Computed values

* In2TeSe in R3m: rVV10 (remark: without LO-TO splitting) top zone-centre optical mode 197 1/cm
* CaCuP in P-62m: PET-OMAD-S+D3(BJ) (machine-learned potential) (remark: without LO-TO splitting) top zone-centre optical mode 358 1/cm
* MgZnO2 in P3m1: LDA (remark: without LO-TO splitting) top zone-centre optical mode 560 1/cm
* SnZr3 in Fm-3m: SevenNet-0 (machine-learned potential) (remark: without LO-TO splitting) top zone-centre optical mode 142 1/cm
* cesium calcium hydride (CsCaH3) in Pm-3m, +2% equibiaxial strain in (111): PBEsol (remark: without LO-TO splitting) top zone-centre optical mode 999 1/cm
* GaInP2 in P3m1, [1-100], [11-20] shear strain component = +3.6%: PBEsol (remark: without LO-TO splitting) top zone-centre optical mode 353 1/cm [observed: unstrained GaInP2 (alloy, F-43m): highest zone-centre phonon 372 cm⁻¹ (infrared transmission)]
* SrBaLi8B4O12 in Cmmm: MACE-MPA-0 (machine-learned potential) (remark: without LO-TO splitting) top zone-centre optical mode 1263 1/cm
* zinc-blende hafnium mononitride: SevenNet-l3i5 (machine-learned potential) (remark: without LO-TO splitting) top zone-centre optical mode 391 1/cm
* NiCo2Fe in I4/mmm: SevenNet-l3i5 (machine-learned potential) (remark: without LO-TO splitting) top zone-centre optical mode 298 1/cm
* MgZnAsF in P3m1, at 2 GPa: SevenNet-0 (machine-learned potential) (remark: without LO-TO splitting) top zone-centre optical mode 290 1/cm
* TiNbSi4 in F222: PET-MAD-S 1.6 (machine-learned potential) (remark: without LO-TO splitting) top zone-centre optical mode 410 1/cm
* t-zirconium dioxide, at p = 5 GPa: PBE (remark: without LO-TO splitting) top zone-centre optical mode 642 1/cm [observed: ZrO2 (tetragonal, P42/nmc) at ambient pressure: highest zone-centre phonon 648 cm⁻¹ (powder, Raman spectroscopy)]
* PtIrMn3Mo3 in Pm: PET-OMat-S (machine-learned potential) (remark: without LO-TO splitting) top zone-centre optical mode 261 1/cm
* Pb2SSe in R-3m, +4.5% equibiaxial strain in (0001): PBE (remark: without LO-TO splitting) top zone-centre optical mode 169 1/cm
* CsRbGeBrI5 in Imm2: PET-OMAD-S (machine-learned potential) (remark: without LO-TO splitting) top zone-centre optical mode 180 1/cm
* wurtzite silicon carbide: PET-OMat-S (machine-learned potential) (remark: without LO-TO splitting) top zone-centre optical mode 806 1/cm [observed: SiC (3-layer polytype, F-43m): highest zone-centre phonon 795 cm⁻¹ (Raman)]
* SiGe in Pmma, +0.5% biaxial strain in the (001) plane: Tersoff (force field) (remark: without LO-TO splitting) top zone-centre optical mode 507 1/cm [observed: Si0.5Ge0.5 (diamond-type random alloy, Fd-3m): highest zone-centre phonon 490 cm⁻¹ (film, 300 K, Raman scattering)]
* Al2ScYO6 in I-42m: SevenNet-l3i5+D3(BJ) (machine-learned potential) (remark: without LO-TO splitting) top zone-centre optical mode 782 1/cm
* Al3CuPt in P3m1: EAM (force field) (remark: doubtful: it relaxed to a cell whose proportions differ from the given one's by over 8%; without LO-TO splitting) top zone-centre optical mode 332 1/cm
* Pt2PdSe3 in Cmc21: PET-MAD-S 1.6 (machine-learned potential) (remark: without LO-TO splitting) top zone-centre optical mode 269 1/cm
* SnCuAg2 in Pmm2: LDA (remark: without LO-TO splitting) top zone-centre optical mode 200 1/cm
* B2 thorium monophosphide: r²SCAN (remark: without LO-TO splitting) top zone-centre optical mode 186 1/cm
* β-tin silicon, -1% equibiaxial strain in (001): GFN1-xTB (tight binding) (remark: without LO-TO splitting) top zone-centre optical mode 314 1/cm [observed: unstrained Si (Fd-3m): highest zone-centre phonon 521 cm⁻¹ (at room temperature, by Raman spectroscopy)]
* boron nitride (BN), ultrathin sheet: RPBE (remark: without LO-TO splitting) top zone-centre optical mode 1372 1/cm